DFT results

When InGa3Te4 in P3m1 is calculated with HSE06+D3(BJ), the theoretical lowest direct bandgap is 0.906 eV.
We ran PBE0+D3(BJ) on ordered In0.25Ga0.75Sb in No. 160 and found that its theoretical lowest direct bandgap is 0.632 eV. Experimentally, In0.25Ga0.75Sb (alloy, F-43m) has a band gap of 0.5 eV (polycrystal, 300 K, electrical and optical).
We ran GW (G₀W₀@PBE) on ordered AlSeCl0.5Br0.5 in No. 25 and found that its theoretical lowest direct bandgap is 2.626 eV.
When InGa3O6 in Cm is calculated with PBE, the theoretical lowest direct bandgap is 1.898 eV. As measured, In0.5Ga1.5O3 (alloy, monoclinic beta-Ga2O3 type (dominant), C2/m) has a band gap of 4.55 eV (film).
We ran HSE06@PBE on ZnGe2O5 in Cmcm and found that its theoretical lowest direct bandgap is 3.624 eV.
When wurtzite InP is calculated with PBE0, the theoretical lowest direct bandgap is 2.312 eV. In the lab, InP (P63mc) shows a band gap of 1.42 eV (nanostructure, 300 K, photoluminescence).
We ran HSE06 on cubic perovskite KNbO3 and found that its theoretical lowest direct bandgap is 3.340 eV.
We ran PBE on KZnP in No. 194 and found that its theoretical lowest direct bandgap is 0.880 eV.
When α-MoO3 is calculated with LDA, the theoretical lowest direct bandgap is 2.200 eV. Experiment gives MoO3 (orthorhombic alpha-MoO3, Pnma) a smallest direct gap of 3.2 eV (nanostructure, diffuse reflectance spectroscopy).
When ordered ZnSe0.25S0.75 in No. 215 (P = 10 GPa) is calculated with HSE06@PBE, the theoretical lowest direct bandgap is 3.396 eV.
We ran HSE06@PBE on ordered ZnSn0.5Ge0.5O3 in No. 146 and found that its theoretical lowest direct bandgap is 3.831 eV.
We ran HSE06@PBE on chalcopyrite ZnGeAs2 and found that its theoretical lowest direct bandgap is 0.914 eV. As measured, it has a band gap of 1.15 eV.
When ordered Sb2Se1.5S1.5 in No. 31 (-2.4% biaxial strain in (010), no Poisson relaxation) is calculated with PBE0@PBE, the theoretical lowest direct bandgap is 1.872 eV. In the lab, Sb2Se1.5S1.5 (alloy, Pnma) shows a band gap of 1.33 eV (nanostructure, optical absorption).
We ran r²SCANh on BiAlO3 in No. 156 and found that its theoretical lowest direct bandgap is 2.840 eV.
We ran PBEsol on MgTiGeO5 in No. 38 (-1.2% (010) biaxial strain) and found that its theoretical lowest direct bandgap is 2.915 eV.
We ran GW (G₀W₀@PBE) on rutile TiO2 in No. 136 (uniaxial [100] strain of +1%) and found that its theoretical lowest direct bandgap is 3.269 eV. As measured, unstrained TiO2 (rutile, P42/mnm) has a smallest direct gap of 3.2 eV.
We ran LAK on pre-perovskite PbTiO3 in I4/m (+0.75% biaxial strain in the (001) plane) and found that its theoretical lowest direct bandgap is 2.738 eV.
We ran PBEsol on ordered Sc0.8In0.2N in No. 139 (+1.5% biaxial strain in (001), no Poisson relaxation) and found that its theoretical lowest direct bandgap is 0.223 eV.
When ordered Sn0.5GeSi1.5N4 in No. 6 (-2.4% (010) biaxial strain) is calculated with HSE06@PBE, the theoretical lowest direct bandgap is 3.972 eV.
When PbSc2TiO6 in No. 155 (P = 9 GPa) is calculated with HSE06, the theoretical lowest direct bandgap is 2.806 eV.
When GaN (+2% [1-100] uniaxial strain, lateral dimensions fixed) is calculated with PBE, the theoretical lowest direct bandgap is 1.551 eV. Measurements on unstrained GaN (wurtzite, P63mc) find a band gap of 3.4 eV (at Γ).
When ordered YSc0.5Al0.5N2 in No. 166 is calculated with HSE06, the theoretical lowest direct bandgap is 2.370 eV.
When trigonal Se (uniaxial [11-20] strain of -0.8%) is calculated with PBEsol, the theoretical lowest direct bandgap is 0.415 eV. Experiment gives unstrained Se (P3221) a smallest direct gap of 1.95 eV (at an unstated temperature).
We ran HSE06 on ordered PbS0.25Se0.25Te0.5 in No. 6 (P = 0.5 GPa) and found that its theoretical lowest direct bandgap is 1.179 eV.